With DFT (PBEsol), we obtain for CuZr$_2$ in C2/m, monoclinic (-2.4% equibiaxial strain in (010)) a volume of 18.4 Å³ per atom. When unstrained CuZr2 (I4/mmm) is measured, the volume is 19.33 Å³/atom (diffraction).